First-principles data

1. MgMnTeO6 (space group P312, #149), under 6 GPa pressure: PBEsol+DMFT (remark: not the ground state) largest long-lived d-shell local moment in the paramagnetic state 2.930 μ_B, maximum equal-time d-shell moment 3.133 μ_B
2. Y5Sc3As2P6 (space group R-3m, #166): HSE06 (remark: doubtful: it includes the strain energy of another functional's geometry) heat of formation -1.75 eV/atom
3. indium(III) hydride (space group R-3c, #167), under 10 GPa pressure: r2SCAN lattice parameter along the a axis 4.477 angstrom, c 12.66 angstrom, ρ 5.341 g/cc, ⟨dNN⟩ 1.884 angstrom, mean bond length between the In site and its 6 nearest neighbours 1.884 angstrom
4. BaZn2As2 (space group P-3m1, #164), (0001) biaxial strain, ε = +2%: optB88-vdW average volume per atom 25.2 Å³ per atom; vs experiment: unstrained BaZn2As2 (Pnma): volume 23.19 Å³/atom (diffraction)
5. Mn2Ni3Ge (space group P63/mmc, #194): HSE06 calculated bandgap 0.00 eV
6. strontium aluminum niobate (space group Fm-3m, #225): PBEsol calculated Eg (direct) 3.054 eV
7. In4SbSe3 (space group I4/mmm, #139), (001) biaxial strain, ε = +1%: r2SCAN lattice parameter along the a axis 5.985 angstrom, c 11.69 angstrom, ρ 6.487 g/cc, ⟨dNN⟩ 2.909 angstrom, shortest Se nearest-neighbour distance 2.868 angstrom, longest Se bond length in the first coordination shell 2.993 angstrom
8. Cu2MnGa (space group Fm-3m, #225), moments aligned in the same direction: r2SCAN largest on-site spin moment 3.873 μ_B
9. CsNaVF2Br4 (space group I-4m2, #119): MS2 magnetic moment 0.11 μB/atom
10. In3S4 (space group P-43m, #215): revTPSS (remark: doubtful: it includes the strain energy of another functional's geometry) heat of formation -0.42 eV/atom
11. Ti4ZnSiC2 (space group P-6m2): PET-OMat-S (machine-learned potential) C44 73.48 GPa, νH 0.238, aggregate compressional wave velocity VP 7.239 km s⁻¹, transverse acoustic velocity vT in polycrystalline form 4.246 km s⁻¹, elastic Debye temperature θD 589.7 K
12. carbon ditelluride (space group Pbcn, #60), under 0.5 GPa pressure: PET-OMat-S+D3(BJ) (machine-learned potential) average volume per atom 29.1 Å³ per atom
13. Ba2Os3O8 (space group C2/m): PET-OMat-S (machine-learned potential) shear modulus (VRH average) 31.37 GPa, aggregate Young's modulus Y (VRH) 85.52 GPa, νH 0.363, aggregate compressional wave velocity VP 4.288 km s⁻¹, transverse acoustic velocity vT in polycrystalline form 1.987 km s⁻¹, elastic Debye temperature θD 266.4 K
14. Cs2CdGeTe4 (space group I-42m, #121): HSE06 electron effective mass 0.44 mₑ
15. Pt5Ni3 (space group I-4m2): MACE-MPA-0 (machine-learned potential) heat of formation -0.06 eV/atom
16. MgV2ZrO6 (space group R3, #146), AFM stacking of FM (10-10) layers: TASK largest on-site spin moment 1.934 μ_B